DFT results

As measured, SrMnO3 (4H hexagonal perovskite, P63/mmc) has a band gap of 2.5 eV (film, UV-Vis transmission).
Task: estimate the PBE result for strontium manganese trioxide (SrMnO3) (I4/mcm).
Answer: calculated electronic band gap 0.4 eV

Task: estimate the GW (G0W0@PBE) result for ordered K0.5Na0.5Cl (P-3m1) ((0001) biaxial strain, ε = -0.75%).
Answer: calculated electronic band gap 7.8 eV

In the lab, unstrained GaP (F-43m) shows a band gap of 2.24 eV (300 K).
Task: estimate the HSE06@PBE result for zincblende gallium monophosphide ((001) biaxial strain, ε = +1.2%).
Answer: calculated electronic band gap 2.1 eV

Q: What does PBE give for Hg2PbS5Zn2 (Imm2) (constrained to the CdHg2Zn2S5 lattice)?
A: The calculated electronic band gap is 1.2 eV.

Task: estimate the PBEsol result for GaAlBi2 (P-4m2) (+1.5% shear strain between [100] and [001]).
Answer: calculated electronic band gap 0.0 eV

Task: estimate the PBE result for Ba3Ti2SnO9 (Cmmm) (-1.2% uniaxial strain along [100]).
Answer: calculated electronic band gap 2.3 eV

Q: What does r²SCAN give for Ca2NaO10Sb3 (P4/mmm)?
A: The calculated electronic band gap is 0.7 eV.

Q: What does PBE+rVV10L give for LuNbSe4 (P-6m2) (-1% biaxial strain in the (0001) plane)?
A: The calculated electronic band gap is 0.0 eV.

Experimentally, Sb2Te3 (tetradymite, R-3m) at ambient pressure has a band gap of 0.3 eV (298 K).
Task: estimate the PBE0 result for diantimony tritelluride (Sb2Te3) (R-3m) (under an applied pressure of 2 GPa).
Answer: calculated electronic band gap 0.0 eV

Experimentally, unstrained IrMo (Pmma) has a band gap of 0 eV (a metal, no gap).
Q: What does PBEsol give for B19 IrMo (Pmma) (+2% strain applied along the [010] axis)?
A: The calculated electronic band gap is 0.0 eV.

Q: What does PBE+D3(BJ) give for ordered Zr0.5Ti0.5S2 (P-3m1) (remark: doubtful: the gap is so narrow that the bands may be crossed or inverted)?
A: The calculated electronic band gap is 0.1 eV.

As measured, FeNbO4 (phase not stated) has an optical gap of 2.05 eV (indirect, photoelectrolysis quantum efficiency).
Task: estimate the LAK result for ferric niobate (FeNbO4) (Cmmm) (↑↓↑↓ spin stacking of (110) planes).
Answer: calculated electronic band gap 1.6 eV

Task: estimate the PBE result for Fe3Co2Ni (P4/mmm) (+0.5% biaxial strain in the (100) plane).
Answer: calculated electronic band gap 0.0 eV

Experimentally, unstrained TiO2 (phase not stated) has a band gap of 3.1 eV (298 K).
Q: What does PBE0 give for titanium(IV) oxide (TiO2) (Fd-3m) ((110) biaxial strain, ε = -2.25%)?
A: The calculated electronic band gap is 5.7 eV.

Experimentally, HfV2 (Fd-3m) has a band gap of 0 eV (C15 Laves (MgCu2 type), a metal, no gap).
Q: What does AM05 give for C15 HfV2 (Fd-3m)?
A: The calculated electronic band gap is 0.0 eV.

Task: estimate the PBE result for HfN4Si2 (R3m) (-3% biaxial strain in (11-20), no Poisson relaxation).
Answer: calculated electronic band gap 2.2 eV

In the lab, Zr0.5Ti0.5O2 (alloy, Pbcn) shows a band gap of 3.65 eV (diffuse reflectance at room temperature).
Q: What does TPSS give for ordered Zr0.5Ti0.5O2 (Pmc21)?
A: The calculated electronic band gap is 2.9 eV.

Task: estimate the PBE result for Hf3N7Ti4 (R-3m) (under an applied pressure of 8 GPa).
Answer: calculated electronic band gap 0.0 eV

Q: What does HSE06 give for Al2GdO6Yb (P-3m1) (remark: 4f levels left out)?
A: The calculated electronic band gap is 5.2 eV.

Experimentally, SiO2 (quartz, P3121) at ambient pressure has a band gap of 9.0 eV (approximate).
Task: estimate the GW (G0W0@PBE) result for silicon(IV) oxide (SiO2) (P3121) (under an applied pressure of 9 GPa).
Answer: calculated electronic band gap 9.3 eV

Q: What does rev-vdW-DF2 give for AlB5N6 (Amm2) (at 4.5 GPa)?
A: The calculated electronic band gap is 1.8 eV.

Q: What does PBE give for LaNaO6Sn2 (Fm-3m) (under an applied pressure of 5 GPa)?
A: The calculated electronic band gap is 2.1 eV.

Task: estimate the HSE06@PBE result for ordered Na0.5Li0.5NbO3 (R3) (-2.4% [0001] uniaxial strain, lateral dimensions fixed).
Answer: calculated electronic band gap 5.2 eV

When unstrained BiSbSe2Te (tetradymite solid solution, R-3m) is measured, the band gap is 0.3 eV (77 K, scanning tunneling spectroscopy).
Task: estimate the revPBE+D3(BJ) result for BiSbSe2Te (C2/m) (-1% strain applied along the [001] axis).
Answer: calculated electronic band gap 0.3 eV

Q: What does vdW-DF-cx give for Na2Hg2CTe (P-6m2) (on the lattice of Na2Hg2CSe) (remark: doubtful: it relaxed to a cell whose proportions differ from the given one's by over 8%)?
A: The calculated electronic band gap is 0.0 eV.

Task: estimate the HSE06@PBE result for Al3Ga2NP4 (Cm) ((100) biaxial strain, ε = -1.5%).
Answer: calculated electronic band gap 1.8 eV

In the lab, SSeZr (alloy, P-3m1) shows a band gap of 1.32 eV (optical absorption).
Q: What does HSE06@PBE give for SSeZr (P3m1)?
A: The calculated electronic band gap is 1.3 eV.

Q: What does PBE0@PBE give for In3GaTeSe3 (Pm) (-0.75% biaxial strain in the (001) plane)?
A: The calculated electronic band gap is 1.7 eV.

Q: What does LDA give for AgCuPdSn (F-43m) (constrained to the AgCuNiSn lattice)?
A: The calculated electronic band gap is 0.0 eV.

Q: What does HSE06@PBE give for Al5As6Ga (Pmm2) ((001) biaxial strain, ε = +1.5%)?
A: The calculated electronic band gap is 1.9 eV.

As measured, BN (P63/mmc) has a band gap of 5.95 eV (hexagonal).
Task: estimate the GW (G0W0@PBE) result for h-boron nitride (P63/mmc).
Answer: calculated electronic band gap 5.1 eV

Task: estimate the HSE06 result for HfZrTiSiO8 (P2).
Answer: calculated electronic band gap 4.3 eV